With RPBE on rescaled r²SCAN geometries, we obtain for Ta₂N (tantalum heminitride) (P3̄1m) an energy of formation of -0.78 eV per atom. In the lab, it shows a formation enthalpy of -270.7 kJ/mol (298.15 K, combustion bomb calorimetry).